First-principles data

## Te2As2Se in R-3m, #166
SCAN results
remark: doubtful: it includes the strain energy of another functional's geometry
ΔHf: 0.0 eV per atom

## Co2Pt8ZnCd in I4/mmm, #139
MACE-MPA-0 (machine-learned potential) results
ΔHf: -0.2 eV per atom

## PdAuNiSn2 in P3m1, #156
optB86b-vdW results
ΔHf: -0.3 eV per atom

## zinc gallium oxide (ZnGa2O4) in Imma, #74
PBEsol results
ΔHf: -1.8 eV per atom

## scheelite-type calcium molybdenum oxide in I41/a, #88
HSE06 results
ΔHf: -2.5 eV per atom
experiment: formation enthalpy -1546 kJ/mol (298 K, Kubaschewski's thermochemical tables)

## MgCuAs in P63/mmc, #194
vdW-DF3-opt1 results
ΔHf: -0.3 eV per atom

## Pb3S2Br2 in C2/m, #12
mBEEF results
ΔHf: -0.8 eV per atom

## CaSnPbTe3 in Imm2
r2SCAN+SOC results
ΔHf: -0.8 eV per atom